First-principles data

Compound & Symmetry & Case & Method & Remark & Result & expt. \\
\hline
InGaSe$_2$ & P3m1 & at 2 GPa & DFT-LDA & - & atomic volume 24 Å³/atom & - \\
CsMg$_2$Cd$_2$P$_3$ & R$\bar{3}$m & - & DFT (PBEsol) & doubtful & electron band mass 0.33 mₑ & - \\
Ta$_2$Zr$_2$CN & P3m1 & - & DFT (PBEsol) & - & ρ$_{0λ}$ within the basal plane 15.56 10⁻¹⁶ Ω m²; product of resistivity and electron mean free path along the c direction 21.39 10⁻¹⁶ Ω m²; VRH Poisson's ratio 0.354; longitudinal wave velocity of the polycrystalline aggregate 5.187 km s⁻¹; aggregate shear-wave velocity V$_S$ 2.463 km s⁻¹; Debye temperature from elastic constants 336.9 K & - \\
ScHfIr$_2$ & P4/mmm & - & HSE06 hybrid DFT & - & computed band gap 0.0 eV & - \\
SrPt$_2$SiAl & I$\bar{4}$m2 & - & HSE06 hybrid DFT & without LO-TO splitting & highest phonon wavenumber at q = 0 (without LO–TO splitting) 306 cm⁻¹ & - \\
Ti$_2$Ni & I4/mmm & +2.4% biaxial strain in the (001) plane & rMS-RPBEl & - & atomic volume 15 Å³/atom & unstrained Ti2Ni (Fd-3m): volume = 14.94 Å³/atom (diffraction) \\
YNi$_2$Ga$_2$C & P4/mmm & - & MACE-MPA-0 (machine-learned potential) & without LO-TO splitting & highest phonon wavenumber at q = 0 (without LO–TO splitting) 405 cm⁻¹ & - \\
Mn$_2$B & I4/mcm & - & SevenNet-0 (machine-learned potential) & - & formation energy from the elements -0.4 eV atom⁻¹ & formation enthalpy = -91.6 kJ/mol (tetragonal, 298 K) \\
W$_2$Al & I4/mmm & on the lattice of V2Al & HSE06 hybrid DFT & without LO-TO splitting & highest phonon wavenumber at q = 0 (without LO–TO splitting) 394 cm⁻¹ & - \\
Ga$_3$AlN$_4$ & P$\bar{4}$3m & +2.4% biaxial strain in the (001) plane & MS-B86bl & - & atomic volume 12 Å³/atom & - \\
TiO$_2$ & I4/mmm & - & HSE06 hybrid DFT & - & computed band gap 5.0 eV & TiO2 (phase not stated): band gap = 3.0 eV (298 K) \\
Au$_2$AgZn & P4/mmm & - & DFT (PBEsol) & - & electronic density of states near the Fermi level (within about 0.2 eV) 0.275 states/eV per atom; G$_{VRH}$ 25.08 GPa; Hill-averaged Young's modulus 71.10 GPa; elastic stiffness coefficient c$_{11}$ 162.7 GPa; elastic stiffness coefficient c$_{12}$ 127.3 GPa; elastic stiffness coefficient c$_{13}$ 140.9 GPa & - \\
Sc$_3$Se$_2$S & Cmcm & - & r2SCAN meta-GGA & - & computed band gap 0.0 eV & - \\
WRuAl$_2$ & Ama2 & - & DFT (PBEsol) & - & G$_{VRH}$ 77.00 GPa; Hill-averaged Young's modulus 204.3 GPa; VRH Poisson's ratio 0.327; longitudinal wave velocity of the polycrystalline aggregate 5.537 km s⁻¹; aggregate shear-wave velocity V$_S$ 2.811 km s⁻¹; Debye temperature from elastic constants 385.2 K & - \\
KScSeTe & R3m & - & DFT (PBEsol) & - & atomic volume 28 Å³/atom & - \\
Sn4S7Se & R3m & at 6 GPa & HSE06 hybrid DFT & - & computed band gap 1.6 eV & - \\
Ag$_3$AuSe$_2$ & R32 & -1% uniaxial strain along [11-20] & DFT (PBEsol) & - & electronic density of states near the Fermi level (within about 0.2 eV) 0.066 states/eV per atom; E$_{strain}$ 0.154 meV atom⁻¹; uniaxial stress (+ tensile, − compressive) -0.231 GPa & - \\
KS & P6$_3$/mmc & - & HSE06 hybrid DFT & without LO-TO splitting & highest phonon wavenumber at q = 0 (without LO–TO splitting) 474 cm⁻¹ & - \\
Ta$_2$CrRh$_9$ & P$\bar{3}$m1 & - & r2SCAN meta-GGA & - & formation energy from the elements -0.5 eV atom⁻¹ & - \\
Pb$_4$Ge$_2$S$_3$Se$_3$ & C2/m & - & DFT-LDA & doubtful: it includes the strain energy of another functional's geometry & formation energy from the elements -0.4 eV atom⁻¹ & - \\
Ba$_2$PtH$_4$ & I4/mmm & - & r2SCAN meta-GGA & doubtful: two programs disagree under PBEsol & mean high-frequency relative permittivity 6.097; polarization-averaged long-wavelength refractive index 2.469; optical birefringence (extraordinary minus ordinary) -0.241 & - \\
AgZn2BO4 & I-42m & - & HSE06 hybrid DFT & - & electron band mass 0.33 mₑ & - \\
KRhSe$_2$ & P$\bar{3}$m1 & - & DFT (PBEsol) & - & computed band gap 0.7 eV & - \\
SrPb$_2$Te$_3$ & P$\bar{3}$m1 & - & DFT (PBEsol) & - & bulk modulus B$_0$ 41 GPa & - \\